Computed values

| compound | symmetry | system | method | remark | result | measured |
|---|---|---|---|---|---|---|
| Bi₄Si₃O₁₂ | I4̄3d | Sb replacing Bi (Sb_Bi), 1/8 substitution | TM | - | theoretical largest energy gap near the Fermi level 3.956 eV; theoretical ε(lowest unoccupied) − ε(highest occupied) 3.956 eV | undoped Bi4Si3O12 (I-43d): optical gap = 4.35 eV (single crystal, transmission cut-off wavelength) |
| SrLaGa₂ | P1̄ | Ge replacing Ga (Ge_Ga) (8-fold site), 1/16 substitution | HISS | - | electronic density of states near the Fermi level (within about 0.4 eV) 0.483 states/eV per atom | - |
| Ag₂HgSnS₃Te | Cm | - | GGA-PBEsol | - | Voigt–Reuss–Hill shear modulus 14.25 GPa; modulus of elasticity (Hill average) 39.09 GPa; Poisson's ratio (Voigt–Reuss–Hill average) 0.372; longitudinal sound velocity v_l (polycrystalline) 3.381 km/s; transverse wave speed c_T in a polycrystalline solid 1.527 km/s; Θ_D (elastic) 173.6 K | - |
| Cd₂ZnS₂Te | Cm | - | HSE | - | unit cell dimension a 13.98 angstrom; cell parameter along the b axis 4.185 angstrom; c 5.937 angstrom; crystallographic density D_x 5.064 g cm⁻³; mean NN distance 2.481 angstrom; β (conventional cell) 114.5 ° | - |
| In₅Al₃P₃As₅ | Pm | neutral As-on-P antisite (As_P) (next to 4 In), 32-atom supercell | BEEF-vdW | - | theoretical largest energy gap near the Fermi level 0.747 eV; theoretical ε(lowest unoccupied) − ε(highest occupied) 0.747 eV | - |
| LiCa₂TcH₆ | Fm3̄m | - | PBEsol+DMFT | - | largest local d moment surviving at long times in the paramagnet 0.000 μ_B; maximum instantaneous local moment of a d shell 1.318 μ_B | - |
| TaNbCu₂Al₂ | Amm2 | neutral Cu-on-Al antisite (Cu_Al) (next to 2 Al, 4 Cu, 3 Nb and 3 Ta), 36-atom supercell | HSE | - | electronic density of states near the Fermi level (within about 0.4 eV) 0.500 states/eV per atom | - |
| LaY₂Ir₇Cu₂ | C2/m | Lu replacing Y (Lu_Y), 1/6 substitution | PET-OMAD-S (machine-learned potential) | - | substitution energy 0.37 eV | - |
| OsTlO₃ | R3̄ | - | r²SCAN | - | cell volume per atom 16.7 Å^3/atom | - |
| V₆Cr₃MoAl₂ | I4mm | - | r²SCAN | - | ΔH_f -0.08 eV/atom | - |
| Mg2Cd3S3Se2 | Cm | N substituting for S (next to 1 Cd and 3 Mg), 1 in 9 | DD-r2SCANH | doubtful: the k-mesh, or the interpolation on it, may be too coarse | theoretical largest energy gap near the Fermi level 2.223 eV | - |
| Ti₃PtC₂ | P6₃/mmc | neutral Ti vacancy (V_Ti) (3-fold site), 48-atom supercell | HLE17 | - | electronic density of states near the Fermi level (within about 0.4 eV) 0.588 states/eV per atom | - |